We ran MS2 on Cs2PbSnCl6 in Fm-3m (remark: doubtful: it includes the strain energy of another functional's geometry) and found that its formation energy is -1.57 eV per atom.
We ran GGA-PBEsol on a neutral Co antisite on the Si site (10-fold site) in CoNiSi4 in R-3m (24-atom cell, from the pure elements) and found that its formation energy is 1.35 eV.
We ran r²SCAN on PtCuAl4(11-20) surface in R-3m (4.1 Å film) and found that its density of states within about 0.2 eV of the Fermi level is 0.539 states/eV per atom.
We ran GGA-PBEsol on a neutral Zn vacancy defect in CaZn2P2 in P-1 (under +1.5% of biaxial strain in the (10-10) plane, 30-atom cell) and found that its calculated widest gap near the Fermi level is 0.639 eV and its calculated gap between filled and empty levels is 0.000 eV.
When epsilon-Cu3Sn in Pmmn is calculated with GGA-PBE, the density of states within about 0.2 eV of the Fermi level is 0.268 states/eV per atom.
We ran PBE+D3(BJ) on ordered Mg0.75Zn0.25Se(11-20) surface in R-3m (9.6 Å film) and found that its calculated smallest direct gap is 0.762 eV.
We ran PBE0@PBE on the (11-20) surface of CdZnSSe in P3m1 (4.1 Å film) and found that its calculated smallest direct gap is 4.173 eV. In the lab, Cd0.5Zn0.5S0.5Se0.5 (wurtzite, P63mc) shows a band gap of 2.45 eV (film, 300 K, optical transmission).
We ran PBE+D3 on Sb replacing Mg in zincblende magnesium telluride (12.5% Sb) (remark: doubtful) and found that its net spin moment of the cell is 0.432 μB and its largest spin moment on one atom is 0.136 μB.
We ran GGA-PBE on PdNiGe(100) surface in P4/nmm (9.0 Å film) (remark: doubtful: it includes the strain energy of another functional's geometry) and found that its surface energy is 1.57 J/m².
We ran GGA-PBE on the (11-20) surface of MgCdS2 in R-3m (7.6 Å film) and found that its ionization energy is 5.28 eV.
When Pb replacing Nb in TaNbCN in Pmm2 (1 in 8) is calculated with r²SCAN, the density of states within about 0.4 eV of the Fermi level is 0.372 states/eV per atom.
We ran GGA-PBE on the (001) surface of TiW in P21/m (15.4 Å film) and found that its density of states within about 0.2 eV of the Fermi level is 1.319 states/eV per atom.
We ran GGA-PBEsol on WSiC2(11-20) surface in R3m (6.2 Å film) (remark: doubtful: it includes the strain energy of another functional's geometry) and found that its surface energy is 2.21 J/m².
We ran optB86b-vdW on the (100) surface of W3Ge2Si4 in Fmm2 (4.6 Å film) and found that its work function is 4.86 eV.
When rock-salt yttrium mononitride(001) surface in Fm-3m (4.9 Å film) is calculated with DFT-LDA, the electron affinity is 2.72 eV.
When SnSSe in P63mc is calculated with DFT-LDA, the calculated smallest direct gap is 0.790 eV.
When a neutral Se vacancy (next to 3 Nb) in NbWSe4 in P-6m2 (24-atom cell) is calculated with r2SCAN+rVV10, the density of states within about 0.4 eV of the Fermi level is 0.221 states/eV per atom.
When full-Heusler Ni2MnSn(110) surface (4.2 Å film) is calculated with r2SCAN+rVV10, the magnetic moment is 1.27 μB per atom.
When Fe replacing vanadium in TaV4Mo in F-43m (1 in 16) is calculated with GGA-PBE (remark: doubtful: the average over energy may be far from the value at the Fermi level itself, and can even change the other way), the density of states within about 0.4 eV of the Fermi level is 0.664 states/eV per atom.
We ran HSE06@PBE on a freestanding sheet of ordered MoSSe0.5Te0.5 in Cm (1 layer) (remark: doubtful) and found that its ionization energy is 5.02 eV.
When a freestanding sheet of Ta3Br8 in P-3m1 (1 layer) is calculated with PBE+D3(BJ), the formation energy is -0.97 eV per atom.
We ran LDA (VWN) on ordered WHf0.5Ti0.5O4 in Pmmm and found that its density of states within about 0.4 eV of the Fermi level is 0.465 states/eV per atom.
We ran GGA-PBEsol on a slab model of the (110) surface of RhPd (about 8 Å thick ({100} on the underlying cubic axes), with Pt for the outermost Pd) and found that its density of states within about 0.2 eV of the Fermi level is 1.948 states/eV per atom.
When the (10-10) surface of ZrN in P63/mmc (5.5 Å film) is calculated with GGA-PBE, the surface energy is 1.94 J/m².